Calculated properties

Experimentally, TaV2 (Fd-3m) has a volume of 15.29 Å³/atom (diffraction). At the MACE-MPA-0 (machine-learned potential) level, TaV₂ Laves phase in Fd3̄m, No. 227 shows a mean atomic volume of 15.1 Å3/atom.
According to r2SCAN, PdAu in Imm2 has a calculated density of 15.52 g/cm^3, a mean nearest-neighbour (NN) spacing of 2.820 Å, a unit-cell edge length a of 4.015 Å, a lattice parameter b of 4.024 Å and a unit-cell edge length c of 16.07 Å.
At the PBE level, InAl₃N₃As in P3m1, No. 156 shows a density of states within about 0.2 eV of the Fermi energy of 0.113 states/eV per atom.
At the PBEsol level, Li₂AgF₆ in Cmmm, No. 65 shows a mean atomic volume of 11.2 Å3/atom.
According to PBEsol, CdZnO2 in P-4m2 has a mean atomic volume of 13.9 Å3/atom.
As measured, unstrained RbAuO2 (Cmcm) has a volume of 20.89 Å³/atom (diffraction). According to PET-OMAD-S (machine-learned potential), RbAuO₂ in Cmcm, No. 63 ((001) in-plane biaxial strain of +1.6%) has a mean atomic volume of 22.3 Å3/atom.
At the r2SCAN level, Cs₂Cu₃MnO₄ in Ibam, No. 72 shows a net magnetization of 0.60 Bohr magnetons per atom.
According to HSE06, a sheet of WMoS4 has an EA of 3.83 eV.
According to SevenNet-l3i5 (machine-learned potential), CoPd₃Ni₂ in C2/m, No. 12 has a mean atomic volume of 13.5 Å3/atom.
As measured, AgCrO2 (R-3m) has a volume of 11.90 Å³/atom (diffraction). At the r2SCAN level, AgCrO2 in C2/m shows a mean atomic volume of 11.9 Å3/atom.
At the PET-MAD-S 1.6 (machine-learned potential) level, ordered Hf₀.₅Zr₀.₂₅Ti₀.₂₅Si in Pm, No. 6 shows an incompressibility of 136 GPa.
At the GLLB-SC level, CdZn₅S₃Se₃ in P3m1, No. 156 shows a harmonic mean of the directional hole effective masses of 0.389 m_0.
According to PBEsol, Pb₂ZrSnO₆ in I4/m, No. 87 (at a pressure of 8 GPa) has a CBM effective mass of 0.30 m_0.
At the PBE level, TiCoNiAl in Pmmm shows a mean atomic volume of 12.6 Å3/atom.
According to r2SCAN+D3(BJ), GaB5N5P in P3m1 has a calculated density of 3.357 g/cm^3, a mean nearest-neighbour (NN) spacing of 1.623 Å, a unit-cell edge length a of 2.603 Å, a unit-cell edge length c of 18.95 Å and a ⟨d⟩ from the Ga site to its 3 NNs of 1.890 Å.
According to PBE+D3(BJ), a two-dimensional (2D) nanosheet of BiSbSe₂Te (+1% uniaxial strain along the shortest lattice vector) has an EA of 4.71 eV.
According to SevenNet-0 (machine-learned potential), RuCo₂NiSi₈ in R3m, No. 160 has an elastic stiffness coefficient c44 of 13.94 GPa, a Poisson's ratio (Voigt–Reuss–Hill average) of 0.458, a longitudinal sound velocity vl (polycrystalline) of 5.796 km/s, an isotropic aggregate VS of 1.608 km/s and a θD from the mean sound velocity of 229.1 K.
According to PET-OMat-S (machine-learned potential), Co₂AgAl in Fm3̄m, No. 225 has an E_form of 0.08 eV atom⁻¹.
At the WC level, LiNbS₃ in R3̄, No. 148 (uniaxially strained by +0.75% along [11̄00]) shows a theoretical lowest direct bandgap of 1.046 eV.
At the PBE level, NaSrP in P6̄2m, No. 189 ((0001) in-plane biaxial strain of +1%) (remark: without LO-TO splitting) shows a highest phonon wavenumber at q = 0 (without LO–TO splitting) of 233 cm^-1.
At the PBE+D3(BJ) level, In₂AuBi in F4̄3m, No. 216 (lattice parameters set to Li₂AuBi values) shows a density of states within about 0.2 eV of the Fermi energy of 0.396 states/eV per atom.
According to LDA, ordered Al₀.₅In₀.₅Sb in P4̄m2, No. 115 (uniaxially strained by +0.75% along [001]) has a strain energy of 0.247 meV/atom and a stress along the uniaxial loading direction (positive for tension) of 0.350 GPa.
According to HSEsol, a two-dimensional (2D) nanosheet of Pb₃GeSSe₂Te (-0.75% uniaxial strain along the shortest lattice vector) has a theoretical energy band gap of 1.49 eV.
According to r2SCAN, HfGeN₂ in P4/mmm, No. 123 (remark: doubtful: it includes the strain energy of another functional's geometry) has an E_form of -0.64 eV atom⁻¹.
In the lab, Cs2MoCl6 (Fm-3m) shows a volume of 29.58 Å³/atom (293 K, diffraction). According to AM05, vacancy-ordered double perovskite Cs₂MoCl₆ in Fm3̄m, No. 225 has a mean atomic volume of 32.2 Å3/atom.
According to PBEsol, ZrSi₂C₂Sn in Imm2, No. 44 (remark: doubtful: it includes the strain energy of another functional's geometry) has an E_form of 0.15 eV atom⁻¹.
According to HSEsol, Hf₃GeO₈ in Amm2, No. 38 (lattice parameters set to Hf₃ZrO₈ values) has a theoretical lowest direct bandgap of 3.349 eV.
At the TASK level, SnMgS₂ in P4mm, No. 99 shows a harmonic mean of the directional hole effective masses of 0.777 m_0.
According to RPBE+D3, Ba3O2Se in I4/mmm (on the lattice of Ba3O2S) has a theoretical lowest direct bandgap of 1.717 eV.
At the PBEsol level, Sc₂AlN₃ in R3, No. 146 (remark: without LO-TO splitting) shows a highest phonon wavenumber at q = 0 (without LO–TO splitting) of 702 cm^-1.
According to r2SCAN, CsKAgAuCl₆ in F4̄3m, No. 216 has a mean atomic volume of 26.6 Å3/atom.
In experiments on unstrained CuAlCr4S8 (F-43m), the ordered moment is 2.2 μB (for Cr, 2 K, powder neutron diffraction). According to PBE0, CuAlCr4S8 in F-43m (+1.5% biaxial strain in the (001) plane, other dimensions held) has a maximum site-projected spin moment of 2.853 Bohr magnetons.